{"formula": "columbite-type SnO₂ (100) surface", "case": "9.6 Å thick", "xc": "DFT-PBE", "electron affinity [eV]": 6.87, "measured": "SnO2 (P42/mnm): electron affinity 4.8 eV"}
{"formula": "In₂AlP₂As (11-20) surface", "sg": "P3m1, no. 156", "case": "10.4 Å thick", "xc": "r²SCAN+D3(BJ)", "electron affinity [eV]": 4.13}
{"formula": "Zr₂IrAuSn₂ (11-20) surface", "sg": "R3m, no. 160", "case": "9.0 Å thick", "xc": "PET-MAD-S 1.6+D3(BJ) (machine-learned potential)", "surface energy [J/m2]": 1.98}
{"formula": "wurtzite GaP (10-10) surface", "case": "6.7 Å thick", "xc": "DFT-PBE", "ionization energy [eV]": 5.33, "measured": "GaP (F-43m): ionisation energy 5.86 eV"}
{"formula": "HfSn₂S₄Se₂", "sg": "P3m1, no. 156", "case": "neutral Se vacancy (next to 3 Sn), 36 atoms/cell", "xc": "PBE+D3(BJ)", "mean outward shift of the defect site's first shell of neighbours [Å]": -0.012, "largest shift of a host atom [Å]": 0.646}
{"formula": "Ga4Te3S", "sg": "P3m1", "case": "Bi substituting for S, 1 in 4", "xc": "PBE+D3(BJ)", "lattice constant a [Å]": 4.013, "lattice constant c [Å]": 16.39, "mean distance from the doped site to its 3 nearest neighbours [Å]": 2.714, "change in volume per atom [%]": 2.068}
{"formula": "LiI (110) surface", "sg": "Fm-3m, no. 225", "case": "8.4 Å thick", "xc": "DFT (LDA)", "remark": "doubtful: it includes the strain energy of another functional's geometry", "surface energy [J/m2]": 0.28}
{"formula": "Heusler Ru₂TiSn (110) surface", "case": "6.6 Å thick", "xc": "DFT-r2SCAN", "remark": "doubtful", "density of states within about 0.2 eV of the Fermi level [states/eV per atom]": 0.695}
{"formula": "anatase-type ZrO2", "sg": "I41/amd", "case": "(001) surface, 8.1 Å film", "xc": "PW91", "theoretical smallest direct gap [eV]": 3.362, "measured": "bulk ZrO2 (monoclinic, P21/c): smallest direct gap 5.3 eV (electron energy loss spectroscopy)"}
{"formula": "hexagonal close-packed Zr (10-10) surface", "case": "8.3 Å thick", "xc": "DFT-PBEsol", "mean distance to the nearest neighbour [Å]": 3.007, "distance between the film's outermost nuclei [Å]": 5.108, "shortest distance between two atoms [Å]": 3.007}
{"formula": "Ta₂WCN₂ (010) surface", "sg": "Amm2, no. 38", "case": "8.8 Å thick", "xc": "DFT-r2SCAN", "work function [eV]": 4.30}
{"formula": "Si₃Ge₂Sn (11-20) surface", "sg": "P3m1, no. 156", "case": "4.0-Å-thick slab passivated with hydrogen", "xc": "DFT-PBEsol", "electron affinity [eV]": 3.02}